With r²SCAN, we obtain for NiCu₂Au₁₃ (space group I4/mmm, tetragonal) a ΔEf of 0.02 eV per atom. Calculations on Ac₂MgSiN₄ (space group P2₁/m, monoclinic) with r2SCAN+rVV10 yield a ΔEf of -1.44 eV per atom. Calculations on CsZr5O2N4 (space group P-3m1) with r²SCAN yield a ΔEf of -2.12 eV per atom. With r2SCAN+rVV10, we obtain for MoSb₁₂As₁₁Te₃₅I (space group Pm, monoclinic) a ΔEf of -0.04 eV per atom. With HSE06, we obtain for wurtzite silicon carbide a ΔEf of -0.27 eV per atom. In the lab, SiC (3C, F-43m) shows a formation enthalpy of -62.7 kJ/mol, or -0.325 eV/atom (298 K). With r²SCAN, we obtain for CaMg₃Si₄O₁₂ (space group P2/c, monoclinic) a ΔEf of -3.12 eV per atom. With r²SCAN, we obtain for LuNi (space group Pnma, orthorhombic) a ΔEf of -0.45 eV per atom. In experiments on it, the formation enthalpy is -95 kJ/mol (give or take 0.023, by high-temperature direct synthesis calorimetry). With r2SCAN+D4, we obtain for TiMo₆S₁₄Cl₁₂ (space group R-3m, rhombohedral) a ΔEf of -1.01 eV per atom. Calculations on KCuSnTe₂ (space group Pnma, orthorhombic) with r²SCAN yield a ΔEf of -0.51 eV per atom. Calculations on Hf₃W₃N (space group Fd-3m, cubic) with r²SCAN yield a ΔEf of -0.61 eV per atom. With r²SCAN, we obtain for LaCrTeO6 (space group P-31c) a ΔEf of -2.35 eV per atom. Calculations on In₄O₅(NO₃)₂ (space group P2/c, monoclinic) with rev-vdW-DF2 yield a ΔEf of -1.08 eV per atom. With r²SCAN, we obtain for Lu₆Zr₂₆C₃₁ (space group Pm-3m, cubic) a ΔEf of -0.90 eV per atom. Calculations on VW₈In (space group P4/nmm, tetragonal) with r²SCAN yield a ΔEf of -0.01 eV per atom. Calculations on HfTi₂TaNbC₅ (space group Cm, monoclinic) with r²SCAN yield a ΔEf of -0.90 eV per atom. With r2SCAN+rVV10, we obtain for KBa₄Sr₃Bi₃Te₃ (space group R3, rhombohedral) a ΔEf of -1.49 eV per atom.